Cd1 O3 Sn1 (space group P21/m), -2.25% strain applied along the [010] axis | GGA-PBEsol (remark: doubtful) | static permittivity 10.3
In2 O4 Sr1 (space group P21/m) | GGA-PBEsol | static permittivity 13.0; vs measured: In2 O4 Sr1 (Pnma): static permittivity = 11.2 (polycrystal, infrared reflectivity)